First-principles data

formula	space group	system	experiment	theory	remark	result
hexagonal barium tungsten oxide (BaW6O18)	P6mm, No. 183	+3% biaxial strain in the (0001) plane	-	PBEsol	-	V/N 15 Å³ per atom
trigonal Ga2BAs3	P3m1, No. 156	-	-	PBEsol	-	V/N 20 Å³ per atom
hafnium zirconium selenide (HfZrSe10)	-	two-dimensional (2D) nanosheet, -0.5% biaxial strain in its plane	-	PBEsol	-	strain energy per atom 0.552 meV atom⁻¹; mean in-plane stress (σ_xx + σ_yy)/2 (negative in compression) -0.447 N/m
orthorhombic silver palladium oxide (Ag2PdO2)	Immm, No. 71	+3.6% biaxial strain in the (001) plane	-	PBE	-	calculated bandgap energy 0.0 eV
Ag2CO3	C2/m	-	Ag2CO3 (P21/m): volume 12.57 Å³/atom (diffraction)	PET-MAD-S 1.6+D3(BJ) (machine-learned potential)	doubtful: it relaxed to a cell whose proportions differ from the given one's by over 8%	V/N 12 Å³ per atom
orthorhombic In3P2As	Imm2, No. 44	-	-	PBEsol	-	compression modulus 63 GPa
tetragonal GeBiSbSe4	I-4m2, No. 119	-	-	SevenNet-0 (machine-learned potential)	without LO-TO splitting	top zone-centre optical mode 132 1/cm
cubic cesium molybdenum zinc fluoride (Cs2MoZnF6)	Fm-3m, No. 225	-	-	PW91	-	DOS near E_F (about ±0.2 eV) 0.766 states/eV per atom; spin polarization near E_F 100 %; max. atomic spin moment m_s 1.669 μ_B
orthorhombic hafnium zirconium titanium oxide (HfZr2TiO8)	Amm2, No. 38	-	-	PBEsol	-	a 3.530 angstrom; unit cell dimension b 7.049 angstrom; length of lattice vector c 10.32 angstrom; ρ_calc 6.941 g/cc; average nearest-neighbor distance ⟨d_NN⟩ 2.005 angstrom
cadmium(II) iodide	-	two-dimensional (2D) nanosheet, +2.25% biaxial strain in its plane	-	PBEsol	-	ionization potential 6.4 eV
LaFeO3	P3m1	-	LaFeO3 (orthorhombic perovskite, Pnma): ordered moment 4.6 μB (for Fe)	PBE	-	max. atomic spin moment m_s 3.520 μ_B
SnPtSe2S2	-	two-dimensional (2D) nanosheet, +4.5% biaxial strain in its plane	-	PBEsol	-	minimum optical phonon frequency ω_min at the Γ point (imaginary modes negative) 84.71 1/cm